Simulation summary

Within PBEsol, Al2AsGa2P3 [Pm, #6] (+3.6% biaxial strain parallel to (100), zero out-of-plane strain) is found to have an effective mass of electrons of 0.09 m0.
CoGe2Ni3Si2 [Pmm2, #25] (-3.6% [010] uniaxial strain, lateral dimensions fixed) was studied in r2SCAN, where its mean NN distance equals 2.325 Å, its min. Ni–1NN distance equals 2.256 Å and its longest center-to-vertex distance in the Ni coordination polyhedron equals 2.667 Å.
Within PBEsol, InGaAl2O6 [R3] (+1.2% uniaxial strain along [0001]) is found to have an effective mass of electrons of 0.30 m0.
Within HSE06, a 2D sheet of Sb3ScTe6 (remark: doubtful) is found to have a conduction band minimum below the vacuum level of 4.4 eV.
Within PET-OMat-S (machine-learned potential), CoRh [P-6m2, #187] (-1% equibiaxial strain in (0001)) is found to have a volume of 12 A^3/atom.
CdGe2P4Sn [Cm, #8] was studied in WC, where its density of states within about 0.2 eV of the Fermi energy equals 0.366 states/eV per atom.
AlN2Sc [R3m, #160] (-0.75% equibiaxial strain in (10-10)) was studied in PBEsol (remark: doubtful), where its harmonic mean of the directional hole effective masses equals 2.125 m0.
Within PBE, Ge3O8Si [P2/m, #10] is found to have a calculated energy band gap of 2.1 eV.
Within LDA, germanium monosulfide [P63mc, #186] is found to have a volume of 20 A^3/atom. Experimentally, GeS (Pnma) has a volume of 20.54 Å³/atom (diffraction).
AgPt2Zn [P4/mmm, #123] was studied in r2SCAN, where its density of states within about 0.2 eV of the Fermi energy equals 0.307 states/eV per atom and its Fermi velocity averaged over the Fermi surface equals 10.02 10⁵ m/s.
Within r2SCAN, LiO6Ti2Y [Pmn21, #31] is found to have a volumetric mass density of 4.434 g/cm³, a mean NN distance of 1.932 Å, a lattice parameter a of 7.460 Å, a b lattice parameter of 5.544 Å, a lattice parameter c of 5.208 Å and a ⟨d⟩ from the Li site to its 3 NNs of 2.015 Å.
CaCrMoO6 [P312, #149] was studied in LDA, where its density of states within about 0.2 eV of the Fermi energy equals 0.556 states/eV per atom, its spin polarisation in the vicinity of the Fermi level equals 100 % and its maximum spin magnetic moment on a single atom equals 1.736 μB.
F4MnNa [P21/c, #14] was studied in PBE, where its maximum spin magnetic moment on a single atom equals 3.683 μB. In the lab, it shows an ordered moment of 3.52 μB (for Mn, neutron diffraction).
orthorhombic ZnGeN2 [Pna21] (+0.5% biaxial strain in the (001) plane) was studied in PBE, where its E_strained − E_unstrained equals 0.517 meV/atom and its avg. in-plane stress (+ = tension) equals 1.825 GPa.
Within GW (G₀W₀@PBEsol), hexagonal boron nitride (+2.4% biaxial strain parallel to (0001), zero out-of-plane strain) is found to have a calculated minimum direct energy gap of 4.838 eV. In experiments on BN (hexagonal (h-BN), P63/mmc), the smallest direct gap is 6.4 eV (film, 300 K, photocurrent spectroscopy).
Within GFN1-xTB (tight binding), Al4AsP2Sb [R3m, #160] (remark: without LO-TO splitting) is found to have a top zone-centre optical mode of 455 cm-1.
Within PET-OMAD-S+D3(BJ) (machine-learned potential), AsIn2Sb [P-4m2, #115] is found to have a formation energy per atom of 0.0 eV per atom.
Within PET-OMAD-S (machine-learned potential), copper(II) selenide [F-43m, #216] (remark: doubtful: it includes the strain energy of another functional's geometry) is found to have a formation energy per atom of -0.1 eV per atom. In the lab, CuSe (α, P63/mmc) shows a formation enthalpy of -39.5 kJ/mol, or -0.2047 eV/atom (298 K).
Cd3SSeTe [Cm, #8] was studied in PBE, where its formation energy per atom equals -0.6 eV per atom.
Within vdW-DF-cx, B8CoMn [P2/m, #10] is found to have a density of states within about 0.2 eV of the Fermi energy of 0.412 states/eV per atom, a spin polarisation in the vicinity of the Fermi level of -3.50 % and a maximum spin magnetic moment on a single atom of 0.538 μB.
Within PBEsol, rock-salt vanadium carbide (+1.6% equibiaxial strain in (001)) (remark: without LO-TO splitting) is found to have a top zone-centre optical mode of 586 cm-1.
Ca4GeN4 [P21/c, #14] (-3% equibiaxial strain in (010)) was studied in r²SCAN+D3(BJ)-ATM, where its harmonic mean of the directional hole effective masses equals 1.297 m0.
Within r2SCAN, O9Pb3TiZr2 [Cmmm, #65] (pressure: 12 GPa) is found to have a volume of 13 A^3/atom.
GaMnY [P4/nmm, #129] was studied in PBEsol, where its volumetric mass density equals 6.247 g/cm³, its mean NN distance equals 2.663 Å, its lattice parameter a equals 4.078 Å, its lattice parameter c equals 6.828 Å and its ⟨d⟩ from the Ga site to its 4 NNs equals 2.504 Å.
Within PBEsol, Cd2SeTe4Zn3 [R3m, #160] (-1.6% strain applied along the [1-100] axis) is found to have an effective mass of electrons of 0.07 m0.
O9Te2V2 [Fdd2, #43] (+2% biaxial strain parallel to (001), zero out-of-plane strain) was studied in PBE, where its E_strained − E_unstrained equals 1.232 meV/atom and its avg. in-plane stress (+ = tension) equals 1.029 GPa.
AlAs3Ga2 [Imm2, #44] was studied in SCAN (remark: doubtful: it includes the strain energy of another functional's geometry), where its formation energy per atom equals -0.4 eV per atom.
A 2D sheet of Ga2SeTe was studied in PBEsol+D3(BJ), where its mean in-plane stiffness (2D Young's modulus) equals 66.08 N/m.
LuO8ScTa2 [Cm, #8] (-2% strain applied along the [100] axis) was studied in r2SCAN, where its effective mass of electrons equals 0.96 m0.
Within PET-OMat-S+D3(BJ) (machine-learned potential), Mo2S7SeW2 [P3m1, #156] (pressure: 0.5 GPa) is found to have a volume of 18 A^3/atom.
sodium bromide [P63/mmc, #194] (input structure: wurtzite (B4)) was studied in PET-MAD-S 1.6 (machine-learned potential), where its volume equals 32 A^3/atom. In the lab, NaBr (Fm-3m) shows a volume of 26.64 Å³/atom (diffraction).
Mo2S2SeTe [P3m1, #156] was studied in LDA, where its effective mass of electrons equals 0.57 m0.